Calculations on InAuPdSn (P3m1) with PBEsol yield an average DOS within approximately ±0.2 eV of the Fermi level of 0.482 states/eV per atom, a ⟨v_F⟩ of 8.307 10⁵ m/s, a Voigt–Reuss–Hill shear modulus of 23.05 GPa, a Hill Young's modulus E_H of 64.47 GPa, a c11 of 118.0 GPa and a c12 of 100.3 GPa. With MACE-MPA-0 (machine-learned potential), we obtain for half-Heusler LiAlSi (-2% equibiaxial strain in (110)) (remark: without LO-TO splitting) a highest-frequency Γ mode without LO–TO splitting of 376 cm⁻¹. With PBE, we obtain for AlBNP (P3m1) (-0.5% uniaxial deformation along [11-20]) a m_h* (harmonic average over directions) of 0.395 m0, an E(ε) − E(0) of 0.327 meV atom⁻¹ and a uniaxial tensile stress (negative in compression) of -1.705 GPa. With PBE, we obtain for zinc blende CdSe (F-43m) an electron effective mass of 0.06 m0. Experiment gives CdSe (F-43m) an electron mass of 0.119 m_e (film, doped, 10.5 nm, 4.2 K, cyclotron resonance). With RPBE, we obtain for B2 MgTl (Pm-3m) a volume per atom of 27 A^3/atom. In experiments on MgTl (Pm-3m), the volume is 23.88 Å³/atom (diffraction). Calculations on rock-salt YSe (Fm-3m) (-2% biaxial strain in the (001) plane) with PBE yield a volume per atom of 23 A^3/atom. Experimentally, unstrained YSe (Fm-3m) has a volume of 23.76 Å³/atom (diffraction). Calculations on rock salt MgS (Fm-3m) with PBE yield a m_h* (harmonic average over directions) of 0.498 m0. With GFN1-xTB (tight binding), we obtain for 3C-SiC (at 9 GPa) a theoretical energy gap of 1.9 eV. In the lab, SiC (β (cubic, 3C), F-43m) at ambient pressure shows a band gap of 2.3 eV. With PW91, we obtain for D022 VAl3 (I4/mmm) (+1% equibiaxial strain in (001)) a volume per atom of 15 A^3/atom. Calculations on TiMo2CN2 (P-6m2) with PBEsol yield a crystal density of 7.893 g/cm^3, a mean distance to the closest neighbouring atom of 2.146 Å, an a-axis length of 2.860 Å, a lattice parameter c of 8.310 Å and an avg. NN distance at the Mo site (6 neighbors) of 2.152 Å. With PBEsol, we obtain for Mo (Im-3m) (+1% uniaxial strain along [111]) a theoretical energy gap of 0.0 eV. When unstrained Mo (Im-3m) is measured, the band gap is 0 eV (a metal, no gap). With PBEsol, we obtain for α′-Ag3In (Pm-3m) a volume per atom of 18 A^3/atom. Experiment gives it a volume of 17.79 Å³/atom (diffraction).